DFT results

At the DFT-PBEsol level, Cd2SeTe (P3m1) (-1.5% biaxial strain in the (0001) plane) shows an energy relative to the unstrained cell of 3.649 meV/atom and a mean in-plane stress, positive in tension of -1.201 GPa.

At the DFT-PBE level, TiGeO₄ (Cmmm) ((001)-plane biaxial strain: -1.6%) (remark: without LO-TO splitting) shows a top optical phonon of 801 cm⁻¹.

At the PW91 level, SnHfO₄ (I4₁/a) shows an energy of formation of -2.5 eV per atom.

At the DFT-PBEsol level, PbCdIn₃Ca₃ (R3̄m) shows an energy of formation of -0.2 eV per atom.

At the DFT (r2SCAN) level, WZrHf₂N₄ (P3m1) (5 GPa) shows a density of states within about 0.2 eV of the Fermi level of 0.360 states/eV per atom.

At the DFT (r2SCAN) level, a freestanding sheet of BiAgPCl (in-plane εxx = εyy = +2%) (remark: doubtful) shows an electron affinity of 3.3 eV.

At the GLLB-SC level, Zn₂CdTe₃ (C222₁) ((100)-plane biaxial strain: +1.5%) shows a hole mass (harmonic mean over directions) of 0.223 m_e.

According to DFT (LDA), Na₃Cl₂I (P3̄m1) has a calculated smallest direct gap of 2.784 eV.

At the vdW-DF-cx level, ZrPCl (P4̄m2) (1 GPa) shows a calculated band gap of 0.4 eV.

Experimentally, ZnTe (P63mc) has a volume of 27.59 Å³/atom (diffraction). At the CHGNet 0.3.0 (machine-learned potential) level, hexagonal ZnTe (P6₃mc) shows a volume of 30 Å³ per atom.

According to PBE+U, OsFeO₄ (C2/m) has a lattice constant a of 9.549 Å, a lattice constant b of 5.767 Å, a lattice constant c of 4.774 Å and a β of the conventional cell of 93.60 °.

At the SevenNet-0+D3(BJ) (machine-learned potential) level, Ti₃Lu₄O₁₂ (R3̄) ((0001)-plane biaxial strain: -2%) shows a volume of 11 Å³ per atom.

According to DFT-PBE, SnGeO4 (Pmn21) (+1% biaxial strain in the (010) plane) has a calculated band gap of 0.6 eV.

At the HSE06@PBE level, Zn2AsBr (P2) (+1.6% biaxial strain in the (001) plane) shows a calculated band gap of 1.2 eV.

According to DFT (r2SCAN), a freestanding sheet of SnTiS₄ (cell parameters taken from ZrSnS₄) has an electron affinity of 6.4 eV.

As measured, unstrained Bi2Te3 (R-3m) has a volume of 33.87 Å³/atom (diffraction). At the CHGNet 0.3.0+D3(BJ) (machine-learned potential) level, Bi2Te3 (R-3m) (+0.5% biaxial strain in the (0001) plane) shows a volume of 34 Å³ per atom.

According to SCAN, Pd₆GeSi₂ (P6̄) (9 GPa) has a calculated band gap of 0.0 eV.

At the DFT-PBEsol level, Sn₄In₃Ag₅ (Pmm2) shows an energy of formation of 0.0 eV per atom.

According to PET-OMat-S (machine-learned potential), NiAs-type MnSe (P6₃/mmc) ((0001)-plane biaxial strain: -2%) has an energy relative to the unstrained cell of 3.373 meV/atom and a mean in-plane stress, positive in tension of -1.279 GPa.

Experiment gives Sb (R-3m) a highest zone-centre phonon of 149.2 cm⁻¹ (rhombohedral beta-phase (grey arsenic type), Raman spectroscopy). At the PBE+D3 level, rhombohedral Sb (R-3m) (remark: without LO-TO splitting) shows a top optical phonon of 147 cm⁻¹.

According to HSE06+D3(BJ), a freestanding sheet of AsSbSTe₂ (in-plane εxx = εyy = +3.2%) has a calculated smallest direct gap of 1.387 eV.

At the DFT (r2SCAN) level, NiPd (Pm-3m) (at 1.5 GPa) (remark: doubtful) shows a density of states within about 0.2 eV of the Fermi level of 0.889 states/eV per atom.

According to LAK, NiCu2Al3 (Fmm2) (remark: doubtful: it includes the strain energy of another functional's geometry) has an energy of formation of -0.1 eV per atom.

At the PBE+D4 level, Ga₂AlIn₃P₆ (P31m) ((0001)-plane biaxial strain: -1%) shows a mean electron mass of 0.13 electron masses.